Simulation summary

Within HSE06, a Pb-on-Rh substitution in RhCuSiS4 (space group Imma, No. 74) (1 in 4) (remark: doubtful: it includes the strain energy of another functional's geometry) is found to have an energy of substitution of 3.55 eV. Within r2SCAN, neutral Ni on the Pd site in Pd2NiZn intermetallic (space group Fm-3m, No. 225) (32-atom cell) (remark: doubtful: the cells may be in different spin or electronic states, so their differences needn't come from the stated change) is found to have a density of states N(E) averaged over approximately E_F ± 0.4 eV of 0.644 states/eV per atom, a spin polarisation in the vicinity of the Fermi level of -63.05 %, a total spin moment m_s of the cell of 7.883 Bohr magnetons and a largest on-site spin moment of 0.959 Bohr magnetons. Within LDA, a (010) slab of Na2CuF4 (sodium copper fluoride) (space group P2_1/c, No. 14) (9.2 Å film) (remark: doubtful: it includes the strain energy of another functional's geometry) is found to have a specific surface energy of 0.73 J m⁻². Experimentally, GaN (P63mc) has a volume of 11.52 Å³/atom (diffraction). wurtzite GaN (space group P63mc) was studied in LDA, where its atomic volume equals 11.5 Å3/atom. FeCoNi5Pt intermetallic (space group Immm, No. 71) was studied in MACE-MPA-0 (machine-learned potential), where its atomic volume equals 11.8 Å3/atom. Within HISS, a sheet of MnNi2S6 (space group C2/m) (1 layer) is found to have a theoretical E_g of 0.78 eV. An Al-on-Co substitution (6-fold site) in Hf4Co7Si6 (hafnium cobalt silicide) (space group Im-3m, No. 229) (1 in 14) was studied in r2SCAN, where its energy of substitution equals 1.90 eV. Within r2SCAN, a P-on-O substitution (next to 1 Hf and 2 Nb) in HfNb2VO8 (hafnium niobium vanadium oxide) (space group Cmmm, No. 65) (1 in 16) is found to have a density of states N(E) averaged over approximately E_F ± 0.4 eV of 0.211 states/eV per atom, a spin polarisation in the vicinity of the Fermi level of 78.47 %, a total spin moment m_s of the cell of 5 Bohr magnetons and a largest on-site spin moment of 1.897 Bohr magnetons. Within BEEF-vdW, a Nb-on-Ti substitution in TiIrCo4 intermetallic (space group F-43m, No. 216) (25% Nb) is found to have a density of states N(E) averaged over approximately E_F ± 0.4 eV of 1.252 states/eV per atom, a spin polarisation in the vicinity of the Fermi level of -55.47 %, a total spin moment m_s of the cell of 23.62 Bohr magnetons and a largest on-site spin moment of 1.498 Bohr magnetons. Fr4SbAs5 (space group Cm) was studied in r2SCAN, where its m_h* (harmonic average over directions) equals 0.601 mₑ and its mixing enthalpy with respect to Fmmm Fr2Sb3 and Fmmm Fr2As3 equals 9.768 meV atom⁻¹. A Tl-on-Al substitution in MgV4AlC2 (magnesium vanadium aluminum carbide) (space group P-6m2, No. 187) (1 in 4) was studied in r2SCAN, where its density of states N(E) averaged over approximately E_F ± 0.4 eV equals 0.620 states/eV per atom. ZrRhPdAl intermetallic (space group I-4m2, No. 119) was studied in PET-OMat-S (machine-learned potential), where its lowest optical phonon frequency at Γ (imaginary shown as negative) equals 98.75 cm^-1.